Simulation summary

Compound & Space group & Case & Theory & Remark & Result & observed \\
\hline
Cs₂AgAs & Cmcm & +1.5% biaxial strain in the (001) plane & HISS+SOC & - & calculated smallest direct gap 1.817 eV & - \\
SnPtS₂Se₂ & P3m1 & - & rVV10 & without LO-TO splitting & top optical phonon 301 cm⁻¹ & - \\
RuCo₂Ag & P3m1 & at 9 GPa & PBEsol+SOC & - & net moment 0.72 μB per atom & - \\
chalcopyrite CuGaSe2 & I-42d & +0.75% biaxial strain in the (110) plane & r2SCAN meta-GGA & - & calculated band gap 0.53 eV & unstrained CuGaSe2 (chalcopyrite, I-42d): band gap 1.67 eV \\
ZnAl₆SnN₈ & P4̄2m & - & r2SCAN meta-GGA & doubtful & hole mass (harmonic mean over directions) 1.115 m_e & - \\
K₅AuI₄ & C2/m & - & r2SCAN meta-GGA & - & energy of formation -1.50 eV per atom & - \\
Ba2Cu3P & Pmm2 & on the lattice of Ba2Pd3P & r2SCAN meta-GGA & - & electron-phonon coupling constant λ 0.393; electrons' mean free path at 300 K 5.530 nm & - \\
Al4NPAs2 & P-42m & +2% biaxial strain in the (001) plane, other dimensions held & PET-MAD-S 1.6 (machine-learned potential) & - & lowest optical phonon at the zone centre (negative if imaginary) 125.1 cm⁻¹ & - \\
MnCo₂Sn & Fm3̄m & +3% uniaxial strain along [110], other dimensions held & r2SCAN meta-GGA & without LO-TO splitting & top optical phonon 248 cm⁻¹ & - \\
NiSn2 & Pnnm & - & HISS+SOC & doubtful: it relaxed to a cell whose proportions differ from the given one's by over 8% & density of states within about 0.2 eV of the Fermi level 0.297 states/eV per atom & - \\
GeSi₃ & P2/m & -0.5% biaxial strain in the (010) plane & r2SCAN meta-GGA & without LO-TO splitting & top optical phonon 508 cm⁻¹ & Si0.75Ge0.25 (diamond-type random alloy, Fd-3m): highest zone-centre phonon 502 cm⁻¹ (film, 300 K, Raman scattering) \\
Au₃SF₂ & Immm & +2.4% uniaxial strain along [100] & r2SCAN+D3(BJ) & - & longest distance from S to its first shell of neighbours 2.452 Å; mean transverse strain -0.972 % & - \\
Cd₂SnSiAs₄ & I4̄2m & +3.6% uniaxial strain along [100], other dimensions held & MACE-MPA-0 (machine-learned potential) & - & lowest optical phonon at the zone centre (negative if imaginary) 45.19 cm⁻¹ & - \\
NbZr₃CN₃ & Pmm2 & - & PET-OMat-S (machine-learned potential) & - & lowest optical phonon at the zone centre (negative if imaginary) 116.6 cm⁻¹ & - \\
Cd₄Pb₂Se₅Te & P3m1 & at 0.5 GPa & AM05 & - & volume 32.6 Å³ per atom & - \\
rhombohedral BN & - & +1% biaxial strain in the (0001) plane & DD-RSH-CAM & - & calculated smallest direct gap 7.201 eV & BN (hexagonal (layered), P63/mmc): smallest direct gap 6.42 eV (film, 300 K, photocurrent excitation spectroscopy) \\
CoPt₂Ni & C2/m & - & EAM (force field) & - & volume 12.8 Å³ per atom & - \\
Ba2Al & I4/mmm & - & HSE06 hybrid DFT & - & elastic Debye temperature 154.3 K & - \\
In₅GaP₆ & P31m & - & SCAN & doubtful: it includes the strain energy of another functional's geometry & energy of formation -0.34 eV per atom & - \\
Al3NAs2 & P3m1 & - & SG4 & - & volume 18.2 Å³ per atom & - \\
orthorhombic tridymite (SiO₂) & C222₁ & - & AM05 & - & calculated band gap 5.76 eV & SiO2 (quartz, P3121): band gap 9.0 eV (approximate) \\
SrSnSSe & P4/mmm & - & DFT (PBEsol) & without LO-TO splitting & top optical phonon 219 cm⁻¹ & - \\
Cs₂KCoH₆ & Fm3̄m & - & DFT-LDA & - & Poisson's ratio (Hill average) 0.279; longitudinal speed of sound in a polycrystal 3.415 km/s; transverse speed of sound in a polycrystal 1.892 km/s; elastic Debye temperature 255.7 K & - \\
B₃GaN₄ & P3m1 & - & MACE-MPA-0 (machine-learned potential) & without LO-TO splitting & top optical phonon 1157 cm⁻¹ & - \\
Zr₆CoSe₂ & P6̄2m & - & PBEsol+DMFT & - & largest lasting moment of a d shell in the paramagnet 0.110 μB; largest instantaneous moment of a d shell 1.454 μB; mass enhancement of the quasiparticles 1.047 & - \\
V₂MoW & Pmmm & - & DFT (PBEsol) & - & density of states within about 0.4 eV of the Fermi level 0.915 states/eV per atom; highest zone-centre vibration of the computed cell 314.6 cm⁻¹; energy of mixing from VMo and VW in the Cmmm structure -0.195 meV/atom & - \\
CdGa₂Se₄ & P4̄2m & - & r2SCAN meta-GGA & without LO-TO splitting & top optical phonon 268 cm⁻¹ & CdGa2Se4 (I-4): highest zone-centre phonon 257 cm⁻¹ (single crystal, room-temperature Raman) \\
YSc₂Al₃N₆ & P3m1 & - & DFT (PBEsol) & - & energy of formation -1.56 eV per atom & - \\
SnFe₃Ge₂ & P6/mmm & - & r2SCAN meta-GGA & - & lowest optical phonon at the zone centre (negative if imaginary) 68.45 cm⁻¹ & - \\
SrPbS₂ & P4/mmm & - & PET-OMat-S (machine-learned potential) & - & bulk modulus 49 GPa & - \\
V₂Nb₄C₃ & P3̄m1 & - & PET-OMAD-S (machine-learned potential) & without LO-TO splitting & top optical phonon 641 cm⁻¹ & - \\
Ca2Au2PSb & P3m1 & at 2 GPa & r2SCAN meta-GGA & - & density of states within about 0.2 eV of the Fermi level 0.093 states/eV per atom & - \\